Computed values

formula, symmetry, system, expt., theory, remark, result
BaCaZn, Cmcm, -, -, DFT-HSE06, -, calculated electronic band gap 0.00 eV
In7GaO12, C2/c, -, -, derived from a search for surface states (r2SCAN), may differ on a face or cut of like energy, "semi-local surface gap normalised to the bulk value, Eg,surf/Eg,bulk 81 %"
In₃Te₂Se, I4/mmm, -, -, r2SCAN+rVV10, -, magnetization M 0.00 μ_B/atom
Ta₅Re₃, P4/mmm, compare: elements, -, DFT-PBEsol, -, band gap calculated with the PBEsol functional 0.00 eV
CuCd₂GaS₄, Pmn2₁, -, -, DFT-r2SCAN, -, crystallographic density Dx 4.63 g/cm³; ΔE vs. competing phases 19 meV atom⁻¹; crystal binding energy relative to isolated atoms 3.33 eV/atom
LiCdAsO₄, Cmcm, -, -, r2SCAN+rVV10, -, magnetization M 0.00 μ_B/atom
Cu₂O (cuprous oxide), Pn3̄m, -, -, DD-RSH-CAM with spin-orbit coupling, -, calculated energy by which the lowest direct gap exceeds the band gap with the DD-RSH-CAM functional 0.00 eV
Pd₇Ag, Fm3̄m, -, -, DFT-r2SCAN, -, shear modulus G 54 GPa; modulus of elasticity 147 GPa
Mg₇OsBe₈Si₁₆P₃₂, P1, -, -, DFT-r2SCAN, -, shear modulus G 44 GPa; modulus of elasticity 114 GPa
Ca16BiAl23O52, I-4, -, -, DFT-r2SCAN, -, magnetization M 0.00 μ_B/atom
Sc5MgAu6, Immm, -, -, r2SCAN+rVV10, -, formation energy -0.82 eV/atom
β-indium sulfide, -, -, "band gap 2.12 eV (powder, optical characterisation)", DFT-HSE06, -, calculated SOC-corrected band gap 1.90 eV; ΔE vs. competing phases -40 meV atom⁻¹
(213̄1) CaRh₃B₂ surface, P6/mmm, -, -, DFT-r2SCAN, -, surface energy 1.97 J/m2
(221) Y₃MgO surface, Pm3̄m, -, -, r2SCAN+rVV10, -, vacuum work function 3.41 eV
(102) AgCuZnGeTe₄ surface, I4̄, -, -, DFT-r2SCAN, -, surface energy 0.33 J/m2
Y4PtTe, Pnma, -, -, DFT-r2SCAN, -, shear modulus G 32 GPa; modulus of elasticity 81 GPa
Sc₂TiO₅, Cmc2₁, -, -, DFT-HSE06, -, calculated electronic band gap 4.99 eV
Sm₂PdO₄, I4/mmm, -, -, DFT-r2SCAN, -, shear modulus G 58 GPa; modulus of elasticity 155 GPa
ScNi₄Sn, F4̄3m, -, volume 13.67 Å³/atom (diffraction), DFT-r2SCAN, -, average volume per atom 13.3 A^3/atom
Ba2IrO5, Pnma, -, -, DFT-r2SCAN, -, maximum on-site magnetic moment 1.02 μB; magnetisation μ0M 0.00 T; energy of the lowest non-ferromagnetic order relative to the ferromagnetic state -61 meV per magnetic atom
HfB (hafnium monoboride), Cmcm, (001) facet, -, DFT-r2SCAN, -, surface energy 2.81 J/m2
TaGeAs, P4/nmm, (001) surface, -, r2SCAN+rVV10, -, surface energy 1.27 J/m2
Sc₈OsAu₂, C2/m, -, -, DFT-r2SCAN, -, formation energy -0.54 eV/atom
Sc6ZnTe2, P-62m, (21-30) surface, -, r2SCAN+rVV10, -, surface energy 1.22 J/m2
PtAg2S, Cmcm, -, -, DFT-r2SCAN, -, average volume per atom 17.6 A^3/atom
CaBi₂, C2/m, -, -, r2SCAN+rVV10, -, elongation of the equilibrium crystal shape 1.42; flatness of the minimum-surface-energy crystal shape 1.057; dominant facet family's share of the equilibrium crystal shape (ECS) area 33 %; mean surface energy of the equilibrium morphology 0.43 J/m2; formation energy E_f of 5 nm NPs -0.401 eV/atom; sphericity Ψ of the equilibrium particle shape 0.88
Sc₁₁Ga₂₀WO₄₈, F222, -, -, DFT-r2SCAN, the magnetic order is undecided, maximum on-site magnetic moment 0.61 μB; magnetisation μ0M 0.01 T; energy of the lowest non-ferromagnetic order relative to the ferromagnetic state 0.0 meV per magnetic atom
Y₄N₂Se₂S, C2/m, -, -, DFT-r2SCAN, -, formation energy -2.17 eV/atom
Co₂₈Al, I4̄3m, -, -, DFT-r2SCAN, -, formation energy 0.01 eV/atom
AgIr₂O₆, P3̄1m, -, -, DFT-r2SCAN, -, crystallographic density Dx 8.97 g/cm³; ΔE vs. competing phases 54 meV atom⁻¹; crystal binding energy relative to isolated atoms 4.43 eV/atom; density of states at the Fermi level 0.45 per eV per atom
Ti₄₇ReIn₁₆, Cm, -, -, DFT-PBEsol, -, crystallographic density Dx 6.38 g/cm³; ΔE vs. competing phases 14 meV atom⁻¹; density of states at the Fermi level 0.71 per eV per atom
magnesium aluminate spinel, -, -, -, "the study of doping limits (r2SCAN, against HSE06's band edges)", -, n-type doping limit below the CBM 1.14 eV; p-type Fermi level limit above Ev 2.44 eV